## L12 Ni3Fe [Pm-3m]
r²SCAN+rVV10 results
single-crystal elastic constant C33: 306 GPa
single-crystal elastic constant C44: 152 GPa
single-crystal elastic constant C66: 152 GPa
expt.: C44 124 GPa (298 K)

## alpha-bismuth
BLYP results
single-crystal elastic constant C33: 8.5 GPa
single-crystal elastic constant C44: 2.4 GPa
single-crystal elastic constant C66: 16.3 GPa
expt.: C33 37.9 GPa (α-As type), C44 11.3 GPa (single crystal, 300 K), C66 19.4 GPa (single crystal, 301 K)

## PbCrO4 [P21/c]
revTPSS results
single-crystal elastic constant C33: 55.8 GPa
single-crystal elastic constant C44: 24.3 GPa
single-crystal elastic constant C66: 16.9 GPa

## alpha-SnSe [Pnma]
HSEsol results
single-crystal elastic constant C33: 39.7 GPa
single-crystal elastic constant C44: 41.1 GPa
single-crystal elastic constant C66: 21.4 GPa

## CeB6 (cerium hexaboride) [Pm-3m]
DFT (PBEsol) results
single-crystal elastic constant C33: 503 GPa
single-crystal elastic constant C44: 73.3 GPa
single-crystal elastic constant C66: 73.3 GPa
expt.: C44 79 GPa (CsCl-type)

## NaTl-type InLi
DFT (r2SCAN) results
single-crystal elastic constant C33: 47.4 GPa
single-crystal elastic constant C44: 37.8 GPa
single-crystal elastic constant C66: 37.8 GPa
expt.: C44 26.66 GPa (single crystal, 293 K, ultrasonic)

## Fe3Si [Fm-3m]
revPBE results
single-crystal elastic constant C33: 270 GPa
single-crystal elastic constant C44: 140 GPa
single-crystal elastic constant C66: 140 GPa
expt.: C44 135 GPa (single crystal, 293 K, ultrasonic)

## 2H-molybdenum diselenide [P63/mmc]
rev-vdW-DF2 results
single-crystal elastic constant C33: 48.6 GPa
single-crystal elastic constant C44: 16.4 GPa
single-crystal elastic constant C66: 67.4 GPa
expt.: C33 54.9 GPa (femtosecond pump-probe), C44 17.75 GPa (Raman spectroscopy), C66 71 GPa (single crystal, micro-Brillouin light scattering)

## YAB (YAB)
rev-vdW-DF2 results
single-crystal elastic constant C33: 258 GPa
single-crystal elastic constant C44: 68.6 GPa
single-crystal elastic constant C66: 92.0 GPa
expt.: C33 270.9 GPa (295 K, ultrasonic pulse-echo), C44 74.9 GPa (295 K, ultrasonic pulse-echo)

## halite (sodium chloride)
optB88-vdW results
single-crystal elastic constant C33: 60.2 GPa
single-crystal elastic constant C44: 13.0 GPa
single-crystal elastic constant C66: 13.0 GPa
expt.: C44 12.6 GPa (rocksalt, single crystal, adiabatic), C66 12.8 GPa (single crystal)

## cadmium silicon phosphide chalcopyrite
rev-vdW-DF2 results
single-crystal elastic constant C33: 102 GPa
single-crystal elastic constant C44: 52.9 GPa
single-crystal elastic constant C66: 49.9 GPa

## hexagonal pentatitanium trisilicide
hybrid DFT (HSE06) results
single-crystal elastic constant C33: 314 GPa
single-crystal elastic constant C44: 110 GPa
single-crystal elastic constant C66: 99.0 GPa
expt.: C33 268 GPa (hexagonal Ti5Si3, 298 K), C44 93 GPa (hexagonal Ti5Si3, 298 K), C66 89.3 GPa (single crystal, rectangular parallelepiped resonance)

## pyrite-type ruthenium(IV) oxide
DFT-LDA results
single-crystal elastic constant C33: 539 GPa
single-crystal elastic constant C44: 186 GPa
single-crystal elastic constant C66: 186 GPa
expt.: C44 144 GPa (cubic Pa-3, Brillouin scattering)

## hexagonal tantalum diboride
vdW-DF3-opt2 results
single-crystal elastic constant C33: 444 GPa
single-crystal elastic constant C44: 214 GPa
single-crystal elastic constant C66: 231 GPa

## NaLiHSiB3O8 [P21/c]
HSE06+D3 results
single-crystal elastic constant C33: 132 GPa
single-crystal elastic constant C44: 35.3 GPa
single-crystal elastic constant C66: 31.4 GPa

## tetragonal zircon BVO [I41/amd]
HSEsol results
single-crystal elastic constant C33: 314 GPa
single-crystal elastic constant C44: 40.0 GPa
single-crystal elastic constant C66: 10.5 GPa